Calculated properties

* calcite-type indium borate: GW (G0W0@PBE) calculated direct gap E_g,dir 5.294 eV
* CoRh (space group R-3m), +3.6% (11-20) biaxial strain: PW91 V/N 13.4 Å³ per atom
* RuB2 (ruthenium diboride) (space group Pmmn), under uniaxial strain of -2.4% in the [100] direction: DFT-PBEsol V/N 8.7 Å³ per atom; vs experimental value: unstrained RuB2 (Pmmn): volume = 8.97 Å³/atom (diffraction)
* hcp Co (space group P63/mmc), +1.6% biaxial strain in the (0001) plane, other dimensions held: DFT-PBEsol mean nearest-neighbour (NN) spacing 2.452 Å, d_min(Co–first shell) 2.452 Å, longest Co–neighbour distance in the first coordination sphere 2.494 Å
* BaSnF4 (space group P4/nmm), +1% uniaxial strain along [110]: PBE+D3(BJ) V/N 17.6 Å³ per atom
* AuCdPb8 (space group C222): PW91 V/N 30.9 Å³ per atom
* αII-vanadyl phosphate: DFT-PBEsol total energy with respect to the C2/c structure -49.94 meV/atom
* Ge2N4Si (space group P2_1/m), +1% (001) biaxial strain: DFT (LDA) calculated direct gap E_g,dir 3.038 eV
* CeRu2Si2 (space group I4/mmm), -1.5% biaxial strain in the (001) plane, other dimensions held: DFT-PBEsol calculated bandgap 0.00 eV; vs experimental value: unstrained CeRu2Si2 (tetragonal, I4/mmm): band gap = 0 eV (a metal, no gap)
* AlHgInSe2Te2 (space group C2): HSE06@PBE calculated bandgap 1.43 eV
* CKNSe (space group Pbcm): LAK V/N 22.3 Å³ per atom
* GeBi2Te4 (space group R-3m), at 1.5 GPa: DFT-HSE06 calculated direct gap E_g,dir 0.756 eV; vs experimental value: GeBi2Te4 (trigonal, R-3m) at ambient pressure: band gap = 0.19 eV